{"compound": "K2NiSb2", "space_group": "Cmcm", "method": "r2SCAN", "calculated least direct gap [eV]": 0.21}
{"compound": "CoTeO3", "space_group": "Pnma", "method": "r2SCAN+U+rVV10", "density [g/cm³]": 6.51, "energy above competing phases [meV/atom]": 12}
{"compound": "AgHgSI", "space_group": "Pmc21, No. 26", "method": "r2SCAN", "net magnetic moment [μB per atom]": 0.00}
{"compound": "U3BC3", "space_group": "P4/nmm", "method": "r2SCAN", "volume [Å³ per atom]": 13.9}
{"compound": "LuAgOTe", "space_group": "P4bm, No. 100", "method": "r2SCAN+D4", "volume [Å³ per atom]": 19.6}
{"compound": "KTlAg2S2", "space_group": "P4/nmm, No. 129", "method": "an optimally tuned hybrid (PBE-based)", "tuned share of exact exchange at short range [%]": 26.2, "spread of the Wannier function that it's tuned on [Å²]": 2.33}
{"compound": "MgZn2P2", "space_group": "P42/nmc", "method": "r2SCAN+rVV10", "net magnetic moment [μB per atom]": 0.00}
{"compound": "KTlSe2", "space_group": "R-3m, No. 166", "method": "r2SCAN", "volume [Å³ per atom]": 29.0}
{"compound": "CaSb2F12", "space_group": "R-3, No. 148", "method": "r2SCAN+rVV10", "density [g/cm³]": 4.02, "energy above competing phases [meV/atom]": 7, "cohesive energy [eV/atom]": 4.10}
{"compound": "BaAuTeF", "space_group": "Cmce, No. 64", "method": "HSE06", "calculated least direct gap [eV]": 1.75}
{"compound": "vanadium(IV) oxide", "space_group": "Pnma, No. 62", "method": "r2SCAN", "density [g/cm³]": 4.19, "energy above competing phases [meV/atom]": 85, "cohesive energy [eV/atom]": 6.00, "states at Fermi level [per eV per atom]": 0.44, "lab value": "VO2 (monoclinic, P21/c): cohesive energy = 5.9241 eV per atom (0 K); VO2 (monoclinic, P21/c): density = 4.65 g/cm³ (X-ray density)"}
{"compound": "Mg2ReTcO6", "space_group": "R3, No. 146", "method": "r2SCAN", "largest atomic moment [μB]": 1.53, "magnetisation [T]": 0.00}
{"compound": "CsAgCl2", "space_group": "P4/mbm", "method": "HSE06", "calculated band gap [eV]": 3.48, "lab value": "CsAgCl2 (Cmcm): optical gap = 4.38 eV (powder, indirect, microcrystals grown with NaCl additive (Na/Ag = 0.5), Tauc plot)"}
{"compound": "α-Zr2N2S", "method": "r2SCAN+rVV10", "calculated band gap [eV]": 0.88, "lab value": "Zr2N2S (P63/mmc): optical gap = 2.9 eV (film, nanostructure, 99 nm, ellipsometry)"}
{"compound": "Ce4Ni15Al5", "space_group": "Cmmm", "method": "r2SCAN", "remark": "the magnetic order is undecided", "largest atomic moment [μB]": 0.43, "magnetisation [T]": 0.06, "size of the spin polarisation at Fermi level [%]": 25}
{"compound": "LiAgF4", "space_group": "C2/m, No. 12", "method": "r2SCAN", "net magnetic moment [μB per atom]": 0.00}
{"compound": "Ba3BiMnF5", "space_group": "P4/nmm", "method": "r2SCAN+U", "largest atomic moment [μB]": 4.46, "magnetisation [T]": 0.00, "lead of parallel spins over the best other order [meV per magnetic atom]": -160}
{"compound": "RbNdTe2", "space_group": "R-3m", "method": "PBE", "density [g/cm³]": 5.01, "energy above competing phases [meV/atom]": -118}
{"compound": "Cs3GdHg3O6", "space_group": "R-3m, No. 166", "method": "PBE", "volume [Å³ per atom]": 30.3}
{"compound": "dysprosium metaborate", "space_group": "P1, No. 1", "method": "r2SCAN+rVV10", "shear modulus [GPa]": 35.4, "Young's modulus [GPa]": 89.4}
{"compound": "LiB2H6", "space_group": "P2, No. 3", "method": "PBE", "volume [Å³ per atom]": 9.5}
{"compound": "RbMo3Te3", "space_group": "P63/m", "method": "HSE06", "calculated band gap [eV]": 0.00}
{"compound": "NaUO2Cl2", "space_group": "Amm2, No. 38", "method": "r2SCAN", "formation energy [eV per atom]": -2.73}
{"compound": "TlBi3O4I2", "space_group": "Amm2, No. 38", "method": "HSE06", "calculated least direct gap [eV]": 2.77}